Calculated properties

Crystal & Space group & Case & experiment & Method & Remark & Result \\
\hline
laitakarite (Bi$_4$Se$_3$) & R$\bar{3}$m & +2% isotropic strain within the (0001) plane & - & SevenNet-0+D3(BJ) (machine-learned potential) & - & lowest optical phonon frequency at Γ (imaginary shown as negative) 33.31 cm⁻¹ \\
ZrRh$_3$B & Pm$\bar{3}$m & - & - & DFT-HSE06 & without LO-TO splitting & top zone-centre optical mode 549 cm⁻¹ \\
LaNi$_2$P$_2$ & I4/mmm & +2% biaxial strain in (001), no Poisson relaxation & unstrained LaNi2P2 (I4/mmm): resistivity = 152 μΩ cm (polycrystal, 300 K, four-probe ac) & DFT-PBEsol & - & phonon resistivity ρ$_{ph}$ perpendicular to c at room temperature 37.37 μΩ cm; phonon-limited electrical resistivity ρ$_c$ at room temperature 22.19 μΩ cm; λ$_e$-ph 0.467; mean free path of electrons at room temperature 6.302 nm \\
Hf$_2$GeN & P6$_3$/mmc & +2.4% biaxial strain in (0001), no Poisson relaxation & - & DFT-r2SCAN & - & avg. NN distance r$_{NN}$ 2.422 angstrom; min. Hf–1NN distance 2.284 angstrom; largest Hf–ligand distance in the first coordination shell 2.284 angstrom \\
ScZrV2Bi2 & I4mm & - & - & DFT-PBEsol & without LO-TO splitting & top zone-centre optical mode 272 cm⁻¹ \\
Mn$_2$CoAl$_3$ & P4/mmm & - & - & DFT-PBEsol & - & formation energy -0.4 eV/atom \\
BeZnTe$_2$ & P3m1 & -2.25% isotropic strain within the (0001) plane & - & DFT-r2SCAN & - & average lattice thermal conductivity at room temperature 23.68 W m-1 K-1; lattice thermal conductivity κ$_⊥$ (normal to c) at room temperature 25.88 W m-1 K-1; c-axis κ$_{lat}$ at room temperature 19.29 W m-1 K-1; κ$_l$,avg (300 K, no isotope scattering) 26.38 W m-1 K-1 \\
YSe2 & C2/m & - & - & DFT-PBEsol & - & frequency of the highest optical mode at Γ in the computed cell 277.9 cm⁻¹ \\
MnHfSb$_2$ & P$\bar{3}$m1 & - & - & WC & - & density of electronic states g(E) within roughly 0.4 eV on either side of the Fermi level 0.566 states/eV per atom; spin polarization P close to the Fermi level -2.12 %; largest local spin magnetic moment μ$_{spin}$ 3.687 μB \\
NbAu & Cmme & - & - & LAK & - & density of electronic states g(E) within roughly 0.2 eV on either side of the Fermi level 0.628 states/eV per atom; ⟨v$_F$⟩ 5.218 10⁵ m/s \\
Ba3Lu2S6 & I4/mmm & - & - & DFT-PBEsol & - & formation energy -2.1 eV/atom \\
MnZrF$_6$ (manganese hexafluorozirconate) & R$\bar{3}$ & - & - & DFT-r2SCAN & - & cell volume per atom 17 Å3/atom \\
VRuPt$_2$ & P4/mmm & with the lattice vectors of VFePt$_2$ & - & PET-OMat-S (machine-learned potential) & without LO-TO splitting & top zone-centre optical mode 239 cm⁻¹ \\
fct CoPt & - & - & CoPt (phase not stated): band gap = 0 eV (metallic, no gap) & LDA (VWN) & - & calculated energy band gap 0.0 eV \\
RhCu$_3$ & Pmmm & - & - & PET-OMat-S (machine-learned potential) & - & incompressibility 169 GPa \\
ZnLaPt$_2$Al$_2$ & P$\bar{3}$m1 & with the lattice vectors of MgLaPt$_2$Al$_2$ & - & DFT-r2SCAN & - & lowest optical phonon frequency at Γ (imaginary shown as negative) 55.39 cm⁻¹ \\
Na2IrNi & R3m & - & - & PBEsol+SOC & - & magnetic moment 0.2 μ_B/atom \\
ordered Ga$_{0.2}$Al$_{0.8}$N & I4/m & at 16 gigapascals & - & DFT-HSE06 & - & calculated energy band gap 5.3 eV \\
As$_4$Se$_3$ (tetraarsenic triselenide) & R$\bar{3}$m & - & - & vdW-DF3-opt1 & - & Hill-averaged shear modulus G$_H$ 32.88 GPa; modulus of elasticity (Hill average) 81.37 GPa; C11 124.0 GPa; C12 33.68 GPa; C13 34.99 GPa; C33 51.59 GPa \\
BaAuGa$_3$ & I4mm & - & - & DFT-PBEsol & - & C33 101.3 GPa; C44 39.52 GPa; polarization-averaged intraband plasma energy 5.292 eV; intraband plasma frequency ω$_p$ (E ∥ ab) 5.657 eV; ħω_p,c 4.475 eV; (ρλ)_avg over directions 13.57 10⁻¹⁶ Ω m² \\
BaSrCdF6 & Imm2 & - & - & DFT-PBEsol & - & Hill-averaged shear modulus G$_H$ 14.53 GPa; modulus of elasticity (Hill average) 41.01 GPa; Poisson's ratio (Voigt–Reuss–Hill average) 0.411; polycrystalline P-wave velocity 4.298 km/s; aggregate shear-wave velocity V$_S$ 1.668 km/s \\
α-germanium(II) selenide & - & - & volume = 22.91 Å³/atom (diffraction) & rVV10 & - & cell volume per atom 25 Å3/atom \\
Sn$_3$SeTe$_2$ & Immm & - & - & BLYP & doubtful: it includes the strain energy of another functional's geometry & formation energy -0.2 eV/atom \\
SrZnF$_4$ & I4$_1$/a & - & - & DFT-PBEsol & without LO-TO splitting & top zone-centre optical mode 469 cm⁻¹ \\